Computed values

## GeRuSm (P4/nmm, no. 129)
r2SCAN results
volume: 20.6 Å³/atom
experimental value: GeRuSm (Pnma): volume = 19.11 Å³/atom (diffraction)

## BaCHfInOSc₂ (P4/nmm, no. 129)
r2SCAN results
shear modulus: 35 GPa
Young's modulus: 86 GPa

## Ga₁₆O₄₀RhSbSn₆ (P1, no. 1)
r2SCANh results
volume: 11.8 Å³/atom

## MoTcTi (Cmmm, no. 65)
r2SCAN results
density: 8.87 g/cm³
energy above competing phases: 54 meV/atom
cohesive energy: 5.88 eV/atom
states at Fermi level: 0.65 per eV per atom

## MgNb₂O₆ (I4₁/amd, no. 141)
HSE06 results
formation energy: -2.79 eV/atom
experimental value: MgNb2O6 (Pbcn): formation enthalpy = -2576 kJ/mol, or -2.966 eV/atom (powder, DSC heat of reaction of MgO with Nb2O5)

## W4O5(PO4)4 (P1)
r2SCAN+U results
largest atomic moment: 0.49 μB
magnetisation: 0.06 T
lead of parallel spins over the best other order: 1 meV per magnetic atom

## Er₈Mo₇O₂₄W (P1, no. 1)
r2SCAN+U results
formation energy: -2.98 eV/atom

## CaIn₂Se₆Te (C2/m, no. 12)
r2SCAN+rVV10 results
formation energy: -0.77 eV/atom

## Sc5Zr2B13 (Pm), (10-1) surface
r2SCAN results
surface energy: 2.42 J/m2

## B2 YZn (Pm-3m), (110) surface
r2SCAN results
surface energy: 1.17 J/m2

## InLiP₂Se₆ (P3̄1c, no. 163)
r2SCAN+rVV10 results
density: 4.55 g/cm³
energy above competing phases: -30 meV/atom
cohesive energy: 3.29 eV/atom

## Cu3Se2S (P63/mmc)
r2SCAN+rVV10 results
magnetic moment: 0.00 μB/atom

## C₄HfNb₂Sc (P2/m, no. 10)
r2SCAN results
density: 8.06 g/cm³
energy above competing phases: -10 meV/atom
cohesive energy: 7.55 eV/atom
states at Fermi level: 0.22 per eV per atom

## BeNiF6 (Pbca)
r2SCAN+rVV10 results
bulk modulus: 36 GPa

## Hf₈N₁₂ScTi (C2/m, no. 12), (102̄) face
r2SCAN results
surface energy: 1.46 J/m2

## CaNi (P6₃/mmc, no. 194), (0001) face, slab: large
RPBE results
adsorption energy of H by RPBE: -0.48 eV
adsorption energy of CO by RPBE: -0.40 eV
adsorption energy of H less that of CO by RPBE: -0.08 eV